Computed values

[DFT (PBEsol)] HgBa2CoO4 (space group P4/mmm), -0.75% strain applied along the [100] axis: c-axis lattice parameter = 9.933 Å, D_calc = 7.141 g/cc, average nearest-neighbor distance = 2.144 Å, shortest bond length from Co to its first coordination sphere = 1.862 Å, maximum first-shell bond length around cobalt = 1.880 Å, mean transverse strain ε_trans = 0.211 %
[DFT (PBEsol)] SiGe2C (space group R3m) (remark: doubtful): c-axis lattice parameter = 18.89 Å
[DFT (PBE)] EuSnN2 (space group P3m1), -2% equibiaxial strain in (10-10): c-axis lattice parameter = 5.909 Å, D_calc = 6.858 g/cc, average nearest-neighbor distance = 2.161 Å, shortest bond length from Eu to its first coordination sphere = 2.313 Å, maximum first-shell bond length around europium = 2.488 Å, out-of-plane strain ε⊥ for the (10-10) orientation = 2.450 %
[DFT (PBE)] AuCuGe2 (space group P-3m1), +2% biaxial strain in the (10-10) plane: c-axis lattice parameter = 5.372 Å, D_calc = 9.245 g/cc, average nearest-neighbor distance = 2.593 Å, shortest bond length from Ge to its first coordination sphere = 2.561 Å, maximum first-shell bond length around germanium = 2.743 Å, out-of-plane strain ε⊥ for the (10-10) orientation = -2.362 %
[DFT (PBE)] ordered Ta0.5Nb0.5C (space group P-6m2), -1.2% equibiaxial strain in (10-10): c-axis lattice parameter = 10.59 Å, D_calc = 10.96 g/cc, average nearest-neighbor distance = 2.210 Å, shortest bond length from Ta to its first coordination sphere = 2.176 Å, maximum first-shell bond length around tantalum = 2.312 Å, out-of-plane strain ε⊥ for the (10-10) orientation = 0.730 %
[DFT (PBEsol)] La3In (space group P63/mmc), -3.6% equibiaxial strain in (10-10): c-axis lattice parameter = 5.359 Å, D_calc = 7.417 g/cc, average nearest-neighbor distance = 3.212 Å, shortest bond length from La to its first coordination sphere = 3.150 Å, maximum first-shell bond length around lanthanum = 3.878 Å, out-of-plane strain ε⊥ for the (10-10) orientation = 3.921 %
[DFT (PBEsol)] BaAg2S2 (space group P-3m1), +3% biaxial strain in the (10-10) plane: c-axis lattice parameter = 7.363 Å, D_calc = 5.813 g/cc, average nearest-neighbor distance = 2.719 Å, shortest bond length from S to its first coordination sphere = 2.617 Å, maximum first-shell bond length around sulfur = 2.672 Å, out-of-plane strain ε⊥ for the (10-10) orientation = -2.505 % [expt.: unstrained BaAg2S2 (P-3m1): a = 4.386, c = 7.194 Å (diffraction)]
[PBE+D3(BJ)] γ-indium monoselenide (space group R3m), -1% strain applied along the [11-20] axis: c-axis lattice parameter = 24.98 Å, D_calc = 5.513 g/cc, average nearest-neighbor distance = 2.657 Å, shortest bond length from In to its first coordination sphere = 2.657 Å, maximum first-shell bond length around indium = 2.793 Å, mean transverse strain ε_trans = 0.269 % [expt.: unstrained InSe (rhombohedral, R3m): a = 4.005, c = 24.96 Å (X-ray diffraction), density 5.59 g/cm³]
[DFT (PBEsol)] Ag2CuGa (space group P4/mmm), at 16 GPa (remark: doubtful): c-axis lattice parameter = 3.717 Å
[DFT (PBEsol)] YSc2AlN4 (space group I4/mmm), +3% strain applied along the [100] axis: c-axis lattice parameter = 8.723 Å, D_calc = 4.664 g/cc, average nearest-neighbor distance = 2.125 Å, shortest bond length from Sc to its first coordination sphere = 2.173 Å, maximum first-shell bond length around scandium = 2.359 Å, mean transverse strain ε_trans = -0.568 %
[DFT (PBEsol)] ZnBi2SnO6 (space group R3), +1% strain applied along the [11-20] axis: c-axis lattice parameter = 14.19 Å, D_calc = 8.644 g/cc, average nearest-neighbor distance = 2.090 Å, shortest bond length from O to its first coordination sphere = 2.029 Å, maximum first-shell bond length around oxygen = 2.510 Å, mean transverse strain ε_trans = -0.394 %
[DFT (PBE)] TiCo2Al (space group P4/mmm), +3% equibiaxial strain in (110): c-axis lattice parameter = 3.018 Å, average nearest-neighbor distance = 2.557 Å